Calculated properties

| formula | symmetry | system | measured | theory | result |
|---|---|---|---|---|---|
| Zr4CN3 | P4/mmm | - | - | DFT-r2SCAN | lattice constant a 3.264 Å; lattice constant c 9.245 Å |
| L10 NiFe | P4/mmm | point defect In_Fe, 1 in 16 | - | DFT-r2SCAN | lattice constant a 2.535 Å; lattice constant c 3.549 Å; mean distance from the doped site to its 12 nearest neighbours 2.601 Å; change in volume per atom 2.171 % |
| Ru2CuO6 (ruthenium copper oxide) | P42/mnm | - | - | DFT-r2SCAN | lattice constant a 4.483 Å; lattice constant c 9.150 Å; density 6.533 g/cm³; mean distance to the nearest neighbour 1.897 Å; shortest distance between two atoms 1.874 Å |
| NaCl-type americium monophosphide | - | - | a = 5.711 Å (diffraction) | DFT-PBEsol | lattice constant a 5.631 Å; density 10.19 g/cm³; mean distance to the nearest neighbour 2.816 Å; mean distance from P to its 6 nearest neighbours 2.816 Å |
| Rb2CdF4 (rubidium cadmium fluoride) | I4/mmm | - | a = 4.414, c = 13.98 Å (K2NiF4 type) | DFT-HSE06 | lattice constant a 4.447 Å; lattice constant c 14.00 Å; density 4.312 g/cm³; mean distance to the nearest neighbour 2.369 Å; shortest distance between two atoms 2.217 Å |
| Li2TlCl3 (lithium thallium chloride) | - | film with its surfaces parallel to the (010) planes, about 8 Å thick (on the ordered crystal's own axes) | - | DFT-PBEsol | lattice constant a 4.044 Å; lattice constant b 12.57 Å; mean distance to the nearest neighbour 2.515 Å; height between the outermost atoms 5.284 Å |
| Sr4GaSi3 | Pmm2 | Pb substituting for Ga, 1 in 4 | - | DFT-r2SCAN | lattice constant a 4.169 Å; lattice constant b 4.827 Å; lattice constant c 11.49 Å; mean distance from the doped site to its 2 nearest neighbours 2.756 Å; change in volume per atom 1.135 % |
| Pt3TeS2Se3 | P3m1 | - | - | r2SCAN+D3(BJ) | lattice constant a 3.715 Å; lattice constant c 15.71 Å |